## Pd2Na in #194, biaxially strained by -2.4% in the (0001) plane
GGA-PBE results
volume: 17.7 Å³/atom

## CaH12O6Br2 in #150, uniaxially strained by -1% along [0001]
vdW-DF-cx results
volume: 10.1 Å³/atom
expt.: unstrained CaH12O6Br2 (P321): volume 11.04 Å³/atom (diffraction)

## Li3InAs2Mo2O14 in #2
GGA-PBE results
volume: 12.5 Å³/atom

## Al3InP4 in Amm2, Ima2 order
GFN1-xTB (tight binding) results
volume: 22.7 Å³/atom

## Sr3ZnNb2O9 in #164
MACE-MPA-0+D3(BJ) (machine-learned potential) results
volume: 13.2 Å³/atom

## Ga3Al2As4Sb in R3m
GFN1-xTB (tight binding) results
volume: 24.0 Å³/atom

## TiW in #221
r²SCAN results
volume: 15.9 Å³/atom

## L21 FeCo2In, under an applied pressure of 6 GPa
GGA-PBE results
volume: 12.9 Å³/atom
expt.: FeCo2In (Fm-3m) at ambient pressure: volume 11.67 Å³/atom (diffraction)

## rhombohedral WS2, biaxially strained by +2% in the (10-10) plane
optB88-vdW results
volume: 18.9 Å³/atom
expt.: unstrained WS2 (R3m): volume 17.74 Å³/atom (diffraction)

## InGaSeTe in #46, biaxially strained by -2.4% in the (001) plane
GGA-PBEsol results
volume: 25.8 Å³/atom

## ordered Ta0.5Nb0.5Sb in #1, Cm site ordering
GGA-PBEsol results
volume: 20.7 Å³/atom

## Cd2ZnTe3 in #44, uniaxially strained by +1.5% along [001]
bond-order (force field) results
volume: 31.8 Å³/atom

## ordered Si0.5Sn0.5 in #166
WC results
volume: 27.1 Å³/atom

## wurtzite-derived ZnSiN2, under an applied pressure of 5 GPa
r²SCAN results
volume: 10.1 Å³/atom

## Cs3Bi in #225, under an applied pressure of 2 GPa
GGA-PBE results
volume: 45.6 Å³/atom

## ordered Ga0.6Al0.4Sb in #5
MACE-MPA-0 (machine-learned potential) results
volume: 29.8 Å³/atom